RbAuSe in Cmcm, no. 63, ε_biax = +3% in the (001) plane / GGA-PBEsol / volume 33.1 Å³/atom; vs experimental value: unstrained RbAuSe (Cmcm): volume 31.76 Å³/atom (diffraction)
BaSrRu2O6 in Pmma, no. 51, Pmma configuration, 67% heteroatomic pairs / MACE-MPA-0 (machine-learned potential) / highest zone-centre vibration of the computed cell 580.0 cm⁻¹ / energy relative to the Imm2 order -3.198 meV/atom
ordered Ga0.75Al0.25N in P3m1, no. 156, ε_biax = +1% in the (0001) plane / GGA-PBEsol / energy relative to the unstrained cell 2.956 meV/atom / mean in-plane stress, positive in tension 4.188 GPa
ordered In0.5Ga0.5Se in I222, no. 23 / MACE-MPA-0 (machine-learned potential) / volume 26.7 Å³/atom
Ta2W3CN4 in P-6m2 / GGA-PBEsol / lowest optical phonon at the zone centre (negative if imaginary) 70.68 cm⁻¹
Cr2Te3 in P-31c, +3% biaxial strain in the (0001) plane, other dimensions held / GGA-PBEsol / spin polarisation near the Fermi level 69.99 % / largest spin moment on one atom 3.096 μB / mean in-plane stress, positive in tension 3.247 GPa; vs experimental value: Cr2Te3 (P-31c): ordered moment 2.78 μB (for Cr, the largest of three Cr sites, by neutron scattering, on a single crystal)
AuAgCd2 in Fm-3m, no. 225 / GGA-PBEsol (remark: doubtful) / density 12.08 g/cm³
ordered ZnS0.5Se0.5 in P3m1, no. 156, uniaxially strained by +1% along [0001], zero transverse strain / Stillinger-Weber (force field) / energy relative to the unstrained cell 0.841 meV/atom / uniaxial stress, positive in tension 1.232 GPa
YAgO2 in P63/mmc, no. 194, ε_biax = +1.2% in the (0001) plane / GGA-PBE (remark: without LO-TO splitting) / highest zone-center phonon frequency 618 cm-1
ZrWC2 in R-3m, no. 166 / AM05 / density of states within about 0.2 eV of the Fermi level 0.283 states/eV per atom / mean Fermi velocity 6.023 10⁵ m/s
ordered Mg0.5Zn0.5O in Fmm2, no. 42 / GGA-PBEsol / lowest optical phonon at the zone centre (negative if imaginary) 107.2 cm⁻¹ / mean electronic relative permittivity 3.800 / long-wavelength refractive index (mean over directions) 1.949
NiCu4 in C2/m, no. 12, ε_biax = -3% in the (001) plane / LAK / density of states within about 0.2 eV of the Fermi level 0.430 states/eV per atom
SbTe4 in P4/mcc, +1.6% biaxial strain in the (001) plane / PET-OMat-S (machine-learned potential) / energy relative to the unstrained cell 3.659 meV/atom / mean in-plane stress, positive in tension 0.941 GPa
Fe4TeSeO12 in Cmmm, no. 65 / r²SCAN / density of states within about 0.4 eV of the Fermi level 0.370 states/eV per atom / spin polarisation near the Fermi level 10.51 % / largest spin moment on one atom 2.617 μB
PbB2SiO6 in R-3 / GGA-PBEsol / mean electron effective mass 1.25 m_e
LiInOTe in Pmm2, no. 25 / DFT-LDA / lattice constant a 3.706 Å / lattice constant b 4.058 Å / lattice constant c 5.335 Å / density 5.492 g/cm³ / mean distance to the nearest neighbour 2.253 Å / shortest distance from O to its first shell of neighbours 2.094 Å
In3P2Sb in P3m1, no. 156 / HSE / computed band gap 0.00 eV
KCrVO5 in Pmn21, no. 31 / r²SCAN / net magnetic moment 0.25 μB/atom
YSc5In2N8 in R3m, +3% uniaxial strain along [11-20] / GGA-PBE (remark: doubtful) / mean electron effective mass 0.53 m_e
FeCoPdNi in Pmmm, no. 47, shear strain of +3.6% between the [001] and [100] directions / GGA-PBE / computed band gap 0.00 eV
W2TeO9 in Imma, no. 74, Imma configuration, 44% heteroatomic pairs / r²SCAN (remark: doubtful: it includes the strain energy of another functional's geometry) / formation energy -1.81 eV/atom
Ir2Pd2Si3Ge in Pm, no. 6 / DFT-LDA / computed band gap 0.00 eV
PdNi2 in Immm, no. 71 / MACE-MPA-0 (machine-learned potential) / volume 12.5 Å³/atom
MoReS2Se2, nanosheet, in-plane uniaxial ε = +1.5%, ⊥ shortest lattice translation / rSCAN / density of states within about 0.2 eV of the Fermi level 0.444 states/eV per atom
BaLi2SnSe4 in P-42c, no. 112 / PET-OMat-S (machine-learned potential) / highest zone-centre vibration of the computed cell 353.9 cm⁻¹ / energy relative to the I-42m order 148.4 meV/atom
Li3SeS2 in P4/mmm, no. 123, at 10 gigapascals / GGA-PBE / computed band gap 0.00 eV
Na2TaNbO6 in Pmm2, no. 25, at 9 gigapascals / GGA-PBEsol / volume 11.8 Å³/atom
PdFe2 in P-3m1, no. 164 / GGA-PBEsol / formation energy 0.11 eV/atom
Al6Se5S in Cm / PBE+D3 (remark: doubtful) / mean electron effective mass 0.44 m_e
MnFe2Ni9 in Cmmm, no. 65 / MACE-MPA-0 (machine-learned potential) / formation energy -0.10 eV/atom
ordered Zr0.25Ti0.75O2 in Cm, no. 8, ε_biax = +0.8% in the (100) plane / GFN1-xTB (tight binding) / volume 11.4 Å³/atom
AuIn2Sb2 in Aea2, no. 41 / r²SCAN / volume 25.4 Å³/atom